First-principles data

- O$_{2}$Zr (Pnma), Hf$_{Zr}$ defect, 1 in 8: PBEsol theoretical widest gap in the density of states around E$_{F}$ 4.212 eV, theoretical ε(lowest unoccupied) − ε(highest occupied) 4.212 eV; vs measured: undoped O2Zr (P21/c): band gap = 5.5 eV
- GaInS$_{2}$ (R3m), two-dimensional structure, 1 layer: PBE+D3(BJ) (remark: doubtful) electron affinity 4.23 eV
- Co$_{2}$RhRu (P4/mmm): optB88-vdW theoretical VBM–CBM gap 0.00 eV
- CHf$_{2}$N$_{2}$Zr (Pm): PET-OMat-S (machine-learned potential) ΔH$_{f}$ -1.57 eV/atom
- TlSe-type InTe$_{2}$Tl (101) surface (I4/mcm), 5.4 Å film: optB88-vdW (remark: doubtful: it includes the strain energy of another functional's geometry) surface formation energy 0.00 J/m2
- FLi$_{2}$MnO$_{2}$ (Cc): MS2 maximum atom-resolved spin moment 3.644 μB
- stishovite (O$_{2}$Si), (100) facet, 4.2 Å film: PBEsol surface formation energy 1.25 J/m2; vs measured: O2Si (amorphous): mean surface energy = 0.259 J/m² (296 K, surface in air, HF solution calorimetry)
- AlO$_{3}$Y (R32), N$_{O}$ defect (next to 2 Al and 2 Y), 8.33% N: PBEsol total magnetization of the cell 1 μB, maximum atom-resolved spin moment 0.532 μB
- LiBa3N (P63/mmc), neutral N vacancy, 30-atom cell: r2SCAN+rVV10 N(E) within ~0.4 eV of E$_{F}$ 0.872 states/eV per atom
- S$_{5}$Ta$_{2}$ (010) surface (Pmmn), 7.5 Å film: PBEsol average nearest-neighbor distance 2.272 angstrom, distance between the top and bottom atomic planes of the slab 5.800 angstrom, shortest interatomic contact 2.176 angstrom
- Ca$_{2}$GeSnSr$_{2}$ (Pmn2$_{1}$): RPBE+D3 (remark: doubtful: it includes the strain energy of another functional's geometry) ΔH$_{f}$ -0.61 eV/atom
- GeSiO4 (Cmmm), N substituting for O (next to 1 Ge and 2 Si), under +1% of biaxial strain in the (001) plane ({001} on the underlying tetragonal axes), 12.5% N: PBEsol lattice parameter a 6.145 angstrom, lattice parameter b 6.202 angstrom, c-axis length 2.808 angstrom, mean dopant-site bond length (CN = 3) 1.877 angstrom, change in average atomic volume 1.037 %
- Cl$_{8}$HfZr (P$\bar{1}$): HSE06 theoretical VBM–CBM gap 4.90 eV
- ZrSe3 (P21/m), neutral Zr vacancy, 32-atom cell: PBE+D3(BJ) average outward relaxation of the first-neighbor shell around the defect -0.011 angstrom, maximum change in position of a host atom 0.465 angstrom
- In2AlGaO6 (Cm): LAK (remark: doubtful: it includes the strain energy of another functional's geometry) energy of mixing ΔE$_{mix}$ (reference states: InAlO$_{3}$ and InGaO$_{3}$, both in space group C2/m) 6.198 meV per atom
- GeSb2Se2Te2 (R3m), sheet, 1 layer: PBE (remark: doubtful) electron affinity 4.03 eV
- CdPbPt, slab model of the (110) surface, about 9 Å thick, with Hg for the outermost Cd: revPBE (remark: doubtful) N(E) within ~0.2 eV of E$_{F}$ 0.487 states/eV per atom
- ferroelectric orthorhombic HfO$_{2}$ (100) surface, 5.2 Å film: PBE (remark: doubtful: it includes the strain energy of another functional's geometry) surface formation energy 1.12 J/m2
- In$_{2}$SSe (Cm), two-dimensional structure, 2 layers: PBE+D3(BJ) cleavage energy 0.30 J/m2
- Ba$_{2}$O$_{9}$SrTi$_{3}$ (Amm2), Va$_{O}$ (q = 0) defect (site 1 of 6), 30-atom cell, from the pure elements: SevenNet-0 (machine-learned potential) formation energy 4.81 eV
- MgS2 (R-3m): PET-OMAD-S (machine-learned potential) cell volume per atom 20.2 A^3/atom
- Au$_{2}$P$_{2}$Pb (110) surface (Cmcm), 9.5 Å film: LDA (remark: doubtful: it includes the strain energy of another functional's geometry) surface formation energy 0.71 J/m2
- HfPtSi (Pnma), Va$_{Pt}$ (q = 0) defect, 24-atom cell, from the pure elements: PBEsol (remark: doubtful: it includes the strain energy of another functional's geometry) formation energy 3.27 eV
- MoPd$_{2}$Si$_{4}$Ti (P4/mmm), Li$_{Pd}$ defect (next to 2 Pd, 8 Si and 4 Ti), 1 in 8: PBE N(E) within ~0.4 eV of E$_{F}$ 0.445 states/eV per atom
- GeMgO$_{3}$ (100) surface (C2/m), 12.4 Å film: PBEsol electron affinity 4.88 eV
- In3GaSe3S (Pm), sheet, 2 layers: PBE0@PBE (remark: doubtful) ionization potential (IP) 6.23 eV
- InGaAs2 (P3m1), neutral As-on-Ga antisite, 36-atom cell, from the pure elements: MACE-MPA-0 (machine-learned potential) formation energy 1.45 eV
- hexagonal La$_{2}$O$_{2}$S: r2SCAN cell volume per atom 19.8 A^3/atom; vs measured: volume = 19.70 Å³/atom (diffraction)
- sinoite (N$_{2}$OSi$_{2}$), (010) facet, 5.5 Å film: PBE theoretical minimum vertical band gap 3.007 eV
- CaAlAs (P3m1): PBE+D3(BJ) (remark: doubtful: it includes the strain energy of another functional's geometry) ΔH$_{f}$ -0.61 eV/atom
- AsCa$_{2}$P$_{5}$ (Cm): r2SCAN N(E) within ~0.4 eV of E$_{F}$ 0.043 states/eV per atom, energy of mixing ΔE$_{mix}$ (reference states: CaAs$_{3}$ and CaP$_{3}$, both in space group C2/m) 25.36 meV per atom
- SSe$_{5}$Ti$_{2}$Zr (P3m1), Va$_{S}$ (q = 0) defect, 36-atom cell, from the pure elements: r2SCAN+rVV10 (remark: doubtful: it includes the strain energy of another functional's geometry) formation energy 3.89 eV